| crystal | symmetry | system | method | result | experiment |
|---|---|---|---|---|---|
| cesium scandium aluminum sulfide (Cs2ScAlS4) | #5 | - | r2SCAN+rVV10 | cell volume per atom 31.9 Å³ per atom | - |
| CsNa2H3 | Immm | - | r2SCAN | K0 17 GPa | - |
| α-NaAlH4 | - | - | PBE | modulus of rigidity 12 GPa; Young's modulus E 30 GPa | - |
| SbONCl8 | C2 | - | r2SCAN+D4 | cell volume per atom 26.6 Å³ per atom | SbONCl8 (P21/c): volume = 27.21 Å³/atom (diffraction) |
| rubidium bismuth cadmium selenide (RbBiCd2Se4) | #164 | - | HSE06 | calculated E_gap 1.53 eV | - |
| Mn2GeRuO6 | R3 | - | r2SCAN+U | net spin moment 0.80 Bohr magnetons per atom | - |
| calcium cadmium phosphide (CaCd2P2) | #164 | - | LAK | calculated Eg,dir − Eg (LAK) 0.10 eV | - |
| Yb3(PO4)2 | R-3m | - | r2SCANh | calculated min. direct gap 1.58 eV; volumetric mass density 7.78 g/cm³; energy above the lowest-energy combination of other phases 98 meV/atom | - |
| ReO3-type FeF3 | #221 | - | r2SCAN+U | relative volume change on filling with lithium -6.4 %; average Li insertion potential vs. Li metal 3.32 V; mean binding energy of lithium in the interstices 3.32 eV per atom; energy above competing phases after full Li insertion 28 meV/atom; average Li intercalation voltage 3.32 V | - |
| La5Lu3Hf8O28 | C2 | - | r2SCANh | net spin moment 0.00 Bohr magnetons per atom | - |
| cesium cadmium technetium chloride (Cs2CdTcCl6) | #225 | - | r2SCAN | net spin moment 0.50 Bohr magnetons per atom | - |
| NaTi3TeS4 | #11 | - | r2SCAN | cell volume per atom 20.3 Å³ per atom | - |
| CoSbAs | #9 | - | r2SCAN | net spin moment 0.00 Bohr magnetons per atom | - |
| potassium cobalt oxide (KCoO2) | #122 | - | r2SCAN+U | cell volume per atom 14.8 Å³ per atom | KCoO2 (P4/nmm): volume = 14.36 Å³/atom (diffraction) |
| lithium copper chloride (LiCuCl2) | #122 | - | PBE | net spin moment 0.00 Bohr magnetons per atom | - |
| strontium calcium iridium hydride (SrCaIrH5) | #129 | - | r2SCAN | volumetric mass density 5.26 g/cm³; energy above the lowest-energy combination of other phases 8 meV/atom; cohesive energy per atom 3.54 eV per atom | - |
| scandium rhodium platinum silicide (Sc6Rh8Pt8Si7) | #225 | compare: elements | PBEsol | volume V from the PBE functional revised for solids (PBEsol) 14.97 Å³ per atom; PBEsol formation energy -1.072 eV per atom | - |
| Li7SbTe2 | #139 | - | r2SCAN+rVV10 | cell volume per atom 20.6 Å³ per atom | - |
| CdCl2-type CdBr2 | - | - | HSE06 | calculated E_gap 4.02 eV | band gap = 4.5 eV |
| thallium manganese vanadium chloride (Tl2MnVCl6) | #225 | - | r2SCAN | cell volume per atom 24.7 Å³ per atom | - |
| Zn2SiS4 | #82 | - | PBE | cell volume per atom 20.6 Å³ per atom | - |
| ScHfCo2 intermetallic | #225 | - | r2SCAN | formation energy per atom -0.38 eV per atom | - |
| thallium barium protactinium oxide (TlBa2PaO6) | #14 | - | r2SCAN | cell volume per atom 16.6 Å³ per atom | - |
| yttrium cobalt carbide (YCoC) | #131 | - | r2SCAN | volumetric mass density 5.79 g/cm³ | - |
| Mo3Fe9Ga4Al2 intermetallic | #59 | - | LDA | volumetric mass density 8.99 g/cm³; DOS(EF) 0.23 per eV per atom | - |
| rubidium gold oxide (RbAuO2) | #63 | - | HSE06 | calculated min. direct gap 3.67 eV | - |
| potassium molybdenum bromide (KMo2Br7) | #42 | - | HSE06 | cell volume per atom 31.3 Å³ per atom | - |
| manganese chromium niobium oxide (Mn2CrNbO6) | #146 | - | r2SCAN | cell volume per atom 11.1 Å³ per atom | - |
| Zn2AlSi2N5 | P21 | - | PBE | cell volume per atom 10.6 Å³ per atom | - |
| BaCuSeF | P4/nmm | - | HSE06 | cell volume per atom 20.7 Å³ per atom | - |
| MgInPTe | #31 | - | HSEsol | calculated E_gap 1.96 eV | - |
| rubidium nickel platinum chloride (Rb2NiPtCl6) | #225 | - | r2SCAN+rVV10 | formation energy per atom -1.39 eV per atom | - |